DFT results

As3 Ga2 In4 P3 (No. 156), at 4 GPa | r2SCAN50 | calculated minimum vertical band gap: 3.325 eV
HfWS2Se2 (C2/m), on the lattice of HfTiS2Se2 | rVV10 | frequency of the lowest Γ-point optical mode (negative values denote imaginary frequencies): 31.81 cm⁻¹
Al5 As3 Se3 (No. 25) | HSE06 | calculated energy band gap: 2.08 eV
I1 K2 O6 Y1 (No. 225) | PBEsol | m_e*: 0.54 m₀
Au1 In1 Sb1 (No. 156) | LDA | electronic density of states near the Fermi level (within about 0.2 eV): 0.497 states/eV per atom | average v_F: 10.30 10⁵ m/s
Cr3 Sb8 W1 (No. 89), -3.6% biaxial strain in the (110) plane | LDA | total magnetic moment per atom: 0.58 μ_B/atom
ordered Cd0.5Mg0.5Se (No. 26) | HSE12s (remark: without LO-TO splitting) | ω_max(Γ): 288 cm⁻¹
TiAu5 (Cmmm) | SevenNet-l3i5 (machine-learned potential) (remark: doubtful: it relaxed to a cell whose proportions differ from the given one's by over 8%) | frequency of the lowest Γ-point optical mode (negative values denote imaginary frequencies): 41.91 cm⁻¹
CuAu-I Ga0.5Al0.5As, at 8 GPa | r²SCAN | volume: 20.9 Å³ per atom
Na3PO4 (trisodium phosphate) (No. 121) | r²SCAN | frequency of the lowest Γ-point optical mode (negative values denote imaginary frequencies): 130.1 cm⁻¹ | mean clamped-ion dielectric constant: 2.184 | zero-frequency electronic refractive index (directional average): 1.478 | extraordinary minus ordinary refractive index: 0.008 [experimental value: Na3PO4 (P-421c): refractive index 1.499 (at 589 nm, middle principal value)]
LuTaS4 (P2/c) | HSE03 | B_0: 80 GPa
Fe1 Rh10 Ru1 (No. 12) | r²SCAN (remark: not the ground state) | volumetric mass density: 12.04 g/cm^3 | mean nearest-neighbour (NN) spacing: 2.655 Å | lattice parameter a: 7.587 Å | b lattice parameter: 7.608 Å | unit-cell parameter c: 5.974 Å | interaxial angle β in the conventional cell: 108.5 deg
As1 Cd2 Sb3 Sn2 (No. 5), -1.5% uniaxial strain along [100] | SevenNet-l3i5 (machine-learned potential) | E_strain: 0.651 meV/atom | uniaxial stress σ (positive in tension): -0.397 GPa
WGe2 (I4/mmm), -0.75% uniaxial strain along [100] | BEEF-vdW (remark: without LO-TO splitting) | ω_max(Γ): 260 cm⁻¹
ordered In1.5Al0.5Se3 (No. 146), +0.75% biaxial strain in the (0001) plane | LDA | electronic density of states near the Fermi level (within about 0.2 eV): 0.133 states/eV per atom
Bi1 Br2 La1 O2 (No. 99) | HSE06 | m_e*: 0.30 m₀
TaS2 (tantalum disulfide) (No. 166), -1.6% biaxial strain in the (0001) plane | HSE06+D3(BJ) (remark: without LO-TO splitting) | ω_max(Γ): 410 cm⁻¹ [experimental value: unstrained TaS2 (2H, P63/mmc): highest zone-centre phonon 404 cm⁻¹ (single crystal, 300 K, Raman spectroscopy)]
Au1 S8 Sc5 (No. 216) | LDA | E_form: -1.78 eV atom⁻¹
LaThN2I (P21/m), at 2 GPa | r²SCAN | volume: 25.1 Å³ per atom
Ba2Ag3P (Pmm2) | r²SCAN | resistivity ρ at 300 K: 39.8 μΩ·cm
Al4 As2 N1 P1 (No. 82) | HSE06 | calculated minimum vertical band gap: 1.629 eV
Ag1 Hf1 Nb1 O5 (No. 15) | PBEsol (remark: doubtful) | orientationally averaged effective hole mass (harmonic average): 4.095 m₀
MoO3 (molybdenum trioxide) (No. 173) | LC-ωPBE | calculated minimum vertical band gap: 9.744 eV [experimental value: MoO3 (orthorhombic alpha-MoO3, Pnma): smallest direct gap 3.2 eV (nanostructure, diffuse reflectance spectroscopy)]
Al6 As1 In1 P6 (No. 160) | PET-MAD-S 1.6 (machine-learned potential) | isotropic shear modulus μ (Hill approximation): 42.66 GPa | Hill Young's modulus E_H: 107.7 GPa | single-crystal elastic constant C11: 140.1 GPa | single-crystal elastic constant C12: 47.16 GPa | single-crystal elastic constant C13: 37.77 GPa | single-crystal elastic constant C33: 153.6 GPa
O6 Sb1 Sr2 Y1 (No. 12) | MACE-MPA-0 (machine-learned potential) | isotropic shear modulus μ (Hill approximation): 65.21 GPa | Hill Young's modulus E_H: 167.4 GPa | Hill-averaged Poisson ratio: 0.284 | v_L (polycrystal): 6.260 km/s | v_t (polycrystal): 3.441 km/s | θ_D from elastic constants: 468.0 K
hcp rhodium, at 4 GPa | PBEsol+SOC | electronic density of states near the Fermi level (within about 0.2 eV): 1.626 states/eV per atom
Ga3 O6 Sc1 (No. 148) | MACE-MPA-0 (machine-learned potential) | B_0: 171 GPa
CoBiS (Pmn21), +1.5% biaxial strain in the (010) plane | SevenNet-l3i5 (machine-learned potential) | E_strain: 3.001 meV/atom | average in-plane stress (tensile positive): 1.736 GPa
ordered Sr0.8Ca0.2S (No. 139) | WC (remark: doubtful) | m_e*: 0.39 m₀
Se2 Te2 V1 W1 (No. 156) | HSE06 | electronic density of states near the Fermi level (within about 0.2 eV): 0.056 states/eV per atom | spin polarization near the Fermi level: 97.75 % | largest local magnetic moment (spin contribution): 1.308 μB
ordered Ge0.5Si0.5O2 (No. 17), on the lattice of SnSiO4 | DD-PBE0 | calculated minimum vertical band gap: 8.616 eV
B1 Ga1 P2 (No. 115), at 2 GPa | LC-ωPBE | volume: 14.9 Å³ per atom